DFT-LDA run on yttrium scandium indium nitride YScIn2N4 (No. 8), -1% biaxial strain in the (100) plane finished: E_strain = 3.196 meV per atom, average in-plane normal stress (+ tensile, − compressive) = -4.194 GPa
DFT-LDA run on copper(I) gallium oxide (No. 160) finished: near-Fermi-level density of states (DOS, window half-width ≈ 0.2 eV) = 0.369 states/eV per atom, mean Fermi speed = 1.718 10⁵ m/s
DFT (PBEsol) run on Co-Cu-In-Bi compound Co3Cu3In2Bi2 (No. 25) finished: near-Fermi-level density of states (DOS, window half-width ≈ 0.2 eV) = 0.497 states/eV per atom, spin polarisation of the electronic states near the Fermi level = -33.85 %, max. atomic spin moment ms = 1.241 Bohr magnetons
DFT (PBEsol) run on B2CSiZn (No. 31) finished: a-axis length = 2.878 angstrom, unit cell dimension b = 10.87 angstrom, unit-cell edge length c = 3.955 angstrom, ρ = 3.411 g/cm^3, mean nearest-neighbour distance = 1.839 angstrom, shortest center-to-vertex distance in the B coordination polyhedron = 1.577 angstrom
PET-MAD-S 1.6+D3(BJ) (machine-learned potential) run on ordered MoS1.5Se0.5 (No. 31), -3% biaxial strain in the (010) plane finished: mean atomic volume = 17.7 Å^3/atom
GW (G0W0@PBE) run on ordered Mg0.5Zn0.5O (No. 123) finished: theoretical direct gap Eg,dir = 4.452 eV; vs measured: Mg0.5Zn0.5O (alloy, P63mc): band gap 4.5 eV (film)
DFT (PBE) run on ordered Hf0.25Zr0.75O2 (No. 115), -1.5% biaxial strain in the (001) plane finished: mean atomic volume = 11.2 Å^3/atom
DFT (PBE) run on BiVAs2Cl2 (Pm) finished: near-Fermi-level density of states (DOS, window half-width ≈ 0.2 eV) = 0.464 states/eV per atom, spin polarisation of the electronic states near the Fermi level = 20.52 %, max. atomic spin moment ms = 2.179 Bohr magnetons
DFT (PBE) run on InBi (P63mc) finished: bulk modulus K = 30 GPa
r2SCAN meta-GGA run on Br2ClCsPb (No. 123) finished: theoretical band gap = 2.07 eV; vs measured: Br2ClCsPb (phase not stated): band gap 2.57 eV (polycrystal)
CHGNet 0.3.0 (machine-learned potential) run on indium niobium sulfide InNbS4 (No. 65), at 6 GPa finished: mean atomic volume = 21.4 Å^3/atom
SevenNet-0 (machine-learned potential) run on L10 PtNi (P4/mmm), at 8 GPa finished: lowest zone-center optical phonon frequency (negative if imaginary) = 147.8 cm^-1
DFT (PBE) run on iron cobalt indium antimonide Fe2Co4InSb (No. 166), +2.25% shear strain between [11-20] and [1-100] (remark: doubtful) finished: near-Fermi-level density of states (DOS, window half-width ≈ 0.2 eV) = 0.693 states/eV per atom, spin polarisation of the electronic states near the Fermi level = -49.36 %
MACE-MPA-0 (machine-learned potential) run on ordered Hf0.5Zr0.5Se2 (No. 125) finished: mean atomic volume = 24.2 Å^3/atom
r2SCAN meta-GGA run on cupric fluoride, 2D slab, +1.2% biaxial strain in its plane finished: electron affinity χ = 6.42 eV
DFT (PBE) run on W2N (P42/mnm) finished: mean atomic volume = 12.6 Å^3/atom